alpha-GeSe [Pnma] | DFT-LDA | volume 21.8 Å³/atom; vs lab value: volume = 22.57 Å³/atom (diffraction)
Ga2AlAs2Sb [P3m1] | r2SCAN meta-GGA | elastic Debye temperature 328.7 K
tetragonal CdSe<sub>2</sub>Sn [P4mm] | rev-vdW-DF2 | density 5.959 g/cm³ | mean distance to the nearest neighbour 2.773 Å | lattice constant a 5.251 Å | lattice constant c 3.932 Å | mean distance from the Se site to its 4 nearest neighbours 2.835 Å
rhombohedral Al<sub>7</sub>As<sub>6</sub>P [R3m] | DFT (PBE) | density 3.436 g/cm³ | mean distance to the nearest neighbour 2.457 Å | lattice constant a 4.028 Å | lattice constant c 69.06 Å | mean distance from the Al site to its 4 nearest neighbours 2.467 Å
InGa2AlO6 [R3] | MACE-MPA-0 (machine-learned potential) | energy of formation -2.19 eV/atom
FePt2Ni [P4/mmm] | PET-OMat-S (machine-learned potential) | energy of formation -0.22 eV/atom
perovskite-type rubidium niobate [Amm2], uniaxial strain ∥ [001]: +1.2% | DFT (PBEsol) | energy relative to the unstrained cell 0.683 meV/atom | uniaxial stress, positive in tension 1.624 GPa
monoclinic Al<sub>2</sub>N<sub>4</sub>ScY [P2/m] | HSEsol | calculated smallest direct gap 1.686 eV
monoclinic Li<sub>2</sub>NiO<sub>4</sub>Zr [C2/m], uniaxial strain ∥ [010]: -0.8% | rigid-ion Morse (force field) | volume 10.1 Å³/atom
calcium chloride, two-dimensional structure, isotropic in-plane strain of +2.4% | HSE06 hybrid DFT | electron affinity 1.82 eV
trigonal BiCuS<sub>2</sub> [P3m1], under 6 GPa | PET-OMAD-S (machine-learned potential) | volume 20.6 Å³/atom; vs lab value: BiCuS2 (Pnma) at ambient pressure: volume = 21.81 Å³/atom (diffraction)
KFe2BiAs [I4mm] | WC | volume 21.3 Å³/atom